Simulation summary

DFT-HSE06 predicts that wurtzite CdSe (+2.25% shear strain between [1-100] and [0001]) has a calculated smallest direct gap of 1.552 eV. In the lab, unstrained CdSe (P63mc) shows a band gap of 1.7 eV (bulk). DFT-HSE06 gives trigonal Ga4P2AsSb (space group P3m1) a calculated smallest direct gap of 0.320 eV. DFT-r2SCAN predicts that hexagonal YInS2 (space group P63/mmc) has a calculated smallest direct gap of 2.130 eV. HSE12s predicts that Ca2CdBi2 (space group Cmc21) has a calculated smallest direct gap of 0.457 eV and a hole mass (harmonic mean over directions) of 0.087 m_e. DFT-r2SCAN predicts that CsBr (space group P63/mmc) (started as P63/mmc) has a calculated smallest direct gap of 4.583 eV. Experimentally, CsBr (Pm-3m) has a band gap of 7.18 eV. LAK gives hexagonal N (space group P63/mmc) (at 1.5 GPa) a calculated smallest direct gap of 7.210 eV. Experiment gives N2 (Pa-3) an optical gap of 8.5 eV (film, 6 K, VUV absorption). SCAN0 predicts that rhombohedral GaAlPAs (space group R3m) (-2% uniaxial strain along [0001]) has a calculated smallest direct gap of 2.878 eV, an energy relative to the unstrained cell of 4.135 meV/atom and a uniaxial stress, positive in tension of -3.149 GPa. B1WC predicts that monoclinic CdHgZn2Se4 (space group Cm) (+2% uniaxial strain along [100]) has a calculated smallest direct gap of 1.159 eV. GW (G₀W₀@PBEsol) predicts that AlBN2 (space group R3m) (+1.5% shear strain between [1-100] and [0001]) has a calculated smallest direct gap of 5.138 eV. TASK gives Hg3Zn3S4Se2 (space group P3m1) a calculated smallest direct gap of 1.272 eV. mTASK gives orthorhombic SiC (space group Imm2) (at 5 GPa) a calculated smallest direct gap of 2.276 eV. In experiments on SiC (3C, F-43m) at ambient pressure, the smallest direct gap is 6.0 eV (298 K). DFT-PBEsol predicts that monoclinic Sn3HfO8 (space group C2/m) has a calculated smallest direct gap of 1.910 eV. M05 gives trigonal CsSrScI6 (space group P312) a calculated smallest direct gap of 4.704 eV. r2SCANh gives Cd2Zn3Se4Te (space group R3m) a calculated smallest direct gap of 0.843 eV. DFT (LDA) gives orthorhombic YGeNO2 (space group Imma) a calculated smallest direct gap of 1.507 eV. DFT-HSE06 predicts that trigonal SnBi4S7 (space group P-3m1) has a calculated smallest direct gap of 1.092 eV. DD-r2SCANH+SOC gives rhombohedral MgAl2GeO6 (space group R3) (on the lattice of MgAl2SnO6) a calculated smallest direct gap of 7.303 eV. DD-PBE0 predicts that NaAlAsH (space group P63mc) (+2% uniaxial strain along [11-20]) has a calculated smallest direct gap of 3.343 eV. AM05 predicts that Be2Cd3S3Se2 (space group R3m) has a calculated smallest direct gap of 0.729 eV. DSH+SOC gives monoclinic Rb3NaAuICl2 (space group Pm) (+2.25% shear strain between [100] and [010]) a calculated smallest direct gap of 4.798 eV. DFT-HSE06 gives hexagonal BaSrAs2 (space group P-6m2) a calculated smallest direct gap of 1.338 eV. LDA (VWN) predicts that orthorhombic BrCl (space group Cmcm) has a calculated smallest direct gap of 1.895 eV. HSE06+D3(BJ) gives CdSbBr (space group P21/m) (on the lattice of CdSbI) a calculated smallest direct gap of 0.734 eV. r2SCAN0 predicts that trigonal ScGaAl2N4 (space group P3m1) (-0.5% uniaxial strain along [0001]) has a calculated smallest direct gap of 5.360 eV.